When Fe3O4 (Fd-3m) is measured, the ordered moment is 3.6 μB (single crystal, for Fe, 298 K, B (octahedral) site, possibly 1.2% Ti, room temperature uncertain). When magnetite (Fe3O4) is calculated with BEEF-vdW, the spin magnetic moment μS on the iron atom is 3.49 μ_B.

Experiment gives Fe3Al (Fm-3m) an ordered moment of 2.18 μB (for Fe). When D03-ordered Fe3Al is calculated with AM05, the spin magnetic moment μS on the iron atom is 2.35 μ_B.

In experiments on SrFe2As2 (I4/mmm), the ordered moment is 0.94 μB (for Fe). When SrFe2As2 (space group I4/mmm, no. 139) is calculated with PBE+D3, the spin magnetic moment μS on the iron atom is 1.62 μ_B.

In the lab, FeCO3 (R-3c) shows an ordered moment of 5 μB (calcite type, for Fe, neutron diffraction). We ran DFT-PBE on siderite (FeCO3) and found that its spin magnetic moment μS on the iron atom is 3.38 μ_B.

In the lab, FeCl2 (R-3m) shows an ordered moment of 4.4 μB (hexagonal, for Fe, neutron diffraction). We ran BEEF-vdW on lawrencite (FeCl2) and found that its spin magnetic moment μS on the iron atom is 3.53 μ_B.

When SrFe12O19 (space group P63/mmc, no. 194) is calculated with r2SCAN+D3 (remark: D3 may have made this false), the spin magnetic moment μS on the iron atom is 3.82 μ_B and the spin magnetic moment μS on the oxygen atom is 0.42 μ_B.

When NdFeO3 (Pnma) is measured, the ordered moment is 4.57 μB (orthorhombic perovskite, powder, for Fe, neutron diffraction). We ran AM05 on NdFeO3 (space group Pnma) (remark: 4f moments left out) and found that its spin magnetic moment μS on the iron atom is 3.48 μ_B.

We ran revPBE+D3 on Fe3Al2Si3O12 (space group Ia-3d, no. 230) (remark: D3 may have made this false) and found that its spin magnetic moment μS on the iron atom is 3.47 μ_B.

In experiments on FeTe (P4/nmm), the ordered moment is 2.3 μB (for Fe, approximate). We ran r2SCANh on tetragonal FeTe (space group P4/nmm) and found that its spin magnetic moment μS on the iron atom is 3.29 μ_B.

In the lab, Fe2GeO4 (Fd-3m) shows an ordered moment of 3 μB (for Fe, give or take 0.1, in a non-coplanar order with six propagation vectors, by neutron diffraction, on a single crystal). When brunogeierite (Fe2GeO4) is calculated with DFT (LDA), the spin magnetic moment μS on the iron atom is 3.27 μ_B.

Experimentally, FeGe2 (I4/mcm) has an ordered moment of 1 μB (for Fe, 4.2 K, approximate). We ran B3LYP on FeGe2 (space group I4/mcm) and found that its spin magnetic moment μS on the iron atom is 2.60 μ_B.

When NaFeO2 (Pna21) is measured, the ordered moment is 4.2 μB (β, for Fe, 290 K). When NaFeO2 (space group Pna21, no. 33) is calculated with BLYP, the spin magnetic moment μS on the iron atom is 3.24 μ_B.